Computed values

Crystal & Space group & Case & Functional & Calculated band gap [eV] & lab value \\
\hline
SiBiTe3 & P-31m & two-dimensional crystal, 2 layers thick & HSE06+D3 & 1.66 & bulk SiBiTe3 (R-3): band gap = 0.25 eV (infrared absorption edge) \\
IrNb8 & I4/mmm & - & MS1 & 0.00 & - \\
(10-10) Rh3MnSc2 surface & P-3m1 & film 11.5 angstroms in thickness & HSE06 hybrid DFT & 0.00 & - \\
(001) Ga6Co5 surface & Immm & film 18.0 angstroms in thickness & HSE06 hybrid DFT & 0.00 & - \\